DFT results

Crystal, Space group, System, Theory, Remark, Result, measured
FeCl4, "Cmmm, No. 65", "neutral Fe on the Cl site (FeCl) (1-fold site), calculated in a cell of 30 atoms", BEEF-vdW, "doubtful: the moment doesn't fit the electron count, so bands are partly filled on this k-mesh", cell spin magnetic moment 3.641 Bohr magnetons; largest atomic spin magnetic moment 3.715 Bohr magnetons, -
Mg4MnSTe4, "I-4, No. 82", "(100) facet, 19.7 Å thick layer", PET-OMat-S+D3(BJ) (machine-learned potential), -, surface formation energy 0.74 J m-2, -
MgSc2B6, "P6/mmm, No. 191", "(10-10) facet, 9.3 Å thick layer", mBEEF, doubtful: it includes the strain energy of another functional's geometry, surface formation energy 2.87 J m-2, -
Hf2NiC, "Cmcm, No. 63", "(001) facet, 8.4 Å thick layer", GGA-PBEsol, -, N(E) within ~0.2 eV of E_F 0.728 states/eV per atom, -
K2GeF6, "P-3m1, No. 164", -, SevenNet-0 (machine-learned potential), -, average volume per atom 15.2 A^3/atom, volume 14.13 Å³/atom (diffraction)
Mn4Fe3CoAl4, "I4mm, No. 107", -, GGA-PBEsol, -, magnetic moment 0.59 μB per atom, -
YCd2SbO6, "R3, No. 146", "Mo substitutional on Sb (MoSb), substituted fraction x = 1/4", GGA-PBEsol, -, substitution energy -0.71 eV, -
Y3InN2, "P63/mmc, No. 194", "Lu substitutional on Y (LuY) (3-fold site), substituted fraction x = 1/18", r²SCAN, -, lattice constant a 3.502 Å; lattice constant c 21.28 Å; mean dopant–neighbour distance over the 3 closest atoms 2.320 Å; relative change in volume per atom -0.552 %, -
La2Ni3Si2, "C2/m, No. 12", "(001) facet, 11.9 Å thick layer", HSE12, -, calculated energy gap 0.00 eV, -
CaAuGa, "C2/m, No. 12", "(110) facet, 7.8 Å thick layer", HSEsol, -, N(E) within ~0.2 eV of E_F 0.559 states/eV per atom, -
Zr3Pd2Zn, "P4mm, No. 99", "neutral Pd vacancy (VPd) (13-fold site), 24-atom simulation cell, with respect to the elemental phases", PET-OMAD-S (machine-learned potential), -, ΔE_f 2.02 eV, -
ZrNi4Ag, F-43m, "Cu substituting for Ag, 1 in 4", r2SCAN+rVV10+SOC, -, substitution energy -0.07 eV, -
InGa5Sb6, "R3, No. 146", "neutral native Ga interstitial (Ga_i), calculated in a cell of 24 atoms", optB88-vdW, -, calculated energy gap between occupied and unoccupied states 0.000 eV, -
Ag2CdSnTe2SSe, "P1, No. 1", -, r²SCAN, -, onset energy of strong light absorption (abs. coeff. 10/μm) 1.509 eV; reflectivity R(λ = 589 nm) 26.15 %; refractive index at 589 nm 2.857; optical constant k at λ = 589 nm 0.773; refractive index at 193 nm 1.741; optical constant k at λ = 193 nm 1.980, -
Pb2SnBr6, "C2/m, No. 12", -, r2SCAN0+SOC, -, calculated energy gap 3.22 eV, -
ordered Cd0.6Hg0.4S0.8Se0.2, "I-4m2, No. 119", "(100) facet, 8.3 Å thick layer", HISS, -, electron affinity χ 4.28 eV, -
Mg3Zn2In, "P4/mmm, No. 123", "(110) facet, 4.6 Å thick layer", r²SCAN, doubtful, N(E) within ~0.2 eV of E_F 0.502 states/eV per atom, -
Y4As3Sb, Cmmm, "S substituting for As (site 1 of 2), 1 in 12", DFT-LDA, -, N(E) within ~0.4 eV of E_F 0.150 states/eV per atom, -
MgAgCu2, "I-4m2, No. 119", "neutral Ag vacancy (VAg), calculated in a cell of 32 atoms", r²SCAN, -, N(E) within ~0.4 eV of E_F 0.281 states/eV per atom, -
K3Na3Nb8P5O35, R32, "F substituting for O (site 6 of 7), 1 in 35", r²SCAN, -, substitution energy 0.72 eV, -
Al, "R-3m, No. 166", "(10-11) facet, 12.2 Å thick layer", HSE, -, calculated energy gap 0.00 eV, "bulk Al (phase not stated): band gap 0 eV (a metal, no gap)"
Au2ZnAl2, "Pmmn, No. 59", -, HSE, -, N(E) within ~0.2 eV of E_F 0.204 states/eV per atom, -
GdTe3, Cmcm, -, rVV10, -, average volume per atom 31.6 A^3/atom, -
Ba3MgGe2, "Ibam, No. 72", "(010) facet, 15.3 Å thick layer", HSE12+SOC, -, electron affinity χ 1.59 eV, -